r2SCAN run on CuPO3 (space group R-3) finished: volume per atom = 15.4 Å3/atom
r2SCAN run on Zn3TeSe2 (space group Cc) finished: volume per atom = 24.6 Å3/atom
r2SCAN run on barium holmium niobate (space group Fm-3m) finished: volume per atom = 15.0 Å3/atom
r2SCAN run on silver(I) oxalate (space group P2_1/c) finished: volume per atom = 12.2 Å3/atom; vs measured: volume = 12.44 Å³/atom (300 K, diffraction)